Computed values

1. AlPdLaSi2 (I-4m2): hybrid DFT (HSE06) calculated E_gap 0.0 eV
2. LiCd4Ge5O15H (P-1): hybrid DFT (HSE06) calculated E_gap 3.7 eV
3. V4ZrS8 (P63/mmc): DFT (r2SCAN) calculated E_gap 0.3 eV
4. C12H20CuN12Na2O18 (P-1): hybrid DFT (HSE06) calculated E_gap 4.5 eV
5. Cu3Ba6N5 (P42mc): DFT (r2SCAN) calculated E_gap 0.6 eV
6. barytocalcite barium calcium carbonate: hybrid DFT (HSE06) calculated E_gap 6.7 eV
7. C5H10Cl2O2 (Cc): hybrid DFT (HSE06) calculated E_gap 7.2 eV
8. La4Al2O9 (P21/c): hybrid DFT (HSE06) calculated E_gap 5.8 eV
9. TaCdO3F (P21/m): hybrid DFT (HSE06) calculated E_gap 5.5 eV
10. C8H10FNO4 (C2): hybrid DFT (HSE06) calculated E_gap 6.2 eV
11. CsNa2(CO3)2 (C2/m): hybrid DFT (HSE06) calculated E_gap 0.0 eV
12. Co5ZrP2 (Immm): DFT (r2SCAN) calculated E_gap 0.0 eV
13. YPO4 (yttrium phosphate) (Cmcm): hybrid DFT (HSE06) calculated E_gap 7.7 eV; vs experiment: YPO4 (I41/amd): optical gap = 8.55 eV (powder, 7 K, exciton peak in VUV luminescence excitation spectrum)
14. SbSe2 (C2/m): GW (G0W0 from r2SCAN) calculated E_gap 1.4 eV
15. RbH3As4O12 (P1): hybrid DFT (HSE06) calculated E_gap 5.2 eV
16. perovskite CrInO3: hybrid DFT (HSE06) calculated E_gap 3.1 eV